Simulation summary

Compound & Symmetry & Functional & Remark & Compression modulus [GPa] & lab value \\
\hline
hexagonal La1 Lu1 O3 & P-6m2, #187 & MACE-MPA-0 (machine-learned potential) & - & 93 & - \\
orthorhombic Co3 Ir1 Ti2 & Pmn2₁, #31 & MACE-MPA-0 (machine-learned potential) & doubtful: it relaxed to a cell whose proportions differ from the given one's by over 8% & 205 & - \\
tetragonal Ga2 Mg1 & I4/mmm, #139 & PBEsol & - & 50 & - \\
rhombohedral O3 Sr1 Ti1 & R3m, #160 & rigid-ion Morse (force field) & doubtful & 169 & O3 Sr1 Ti1 (Pm-3m): bulk modulus = 168.6 GPa (pulse-echo ultrasonics at ambient conditions) \\
triclinic Ir1 Lu5 O12 Sc1 & P1, #1 & r2SCAN & - & 165 & - \\
trigonal Mo3 S7 Sn1 Te1 & P3m1, #156 & rVV10 & - & 51 & - \\
MnCo4Pd & P2/m & SevenNet-l3i5 (machine-learned potential) & - & 122 & - \\
tetragonal Cd1 Li2 Se4 Si1 & I-42m, #121 & r2SCAN & - & 39 & - \\
hexagonal C1 Ir1 V2 & P6₃/mmc, #194 & PET-OMat-S (machine-learned potential) & - & 263 & - \\
monoclinic Cu2 Ge1 Hg1 S3 Te1 & Cm, #8 & PBEsol & - & 70 & - \\
Sc4Cu4Al4InSn3 & Immm & PBEsol & - & 93 & - \\
NbV5Fe2 & I4/mmm & MACE-MPA-0 (machine-learned potential) & - & 214 & - \\
tetragonal Ag4 In1 & I4/m, #87 & vdW-DF2 & - & 50 & - \\
monoclinic H3 Nb1 Se6 Ta2 & Cm, #8 & HSE06+D3 & - & 47 & - \\
Fr4Na3LiTe4 & I-42m & PET-MAD-S 1.6 (machine-learned potential) & - & 13 & - \\
tetragonal Ir1 Ni5 Zn4 & P4/mmm, #123 & PET-OMat-S (machine-learned potential) & - & 165 & - \\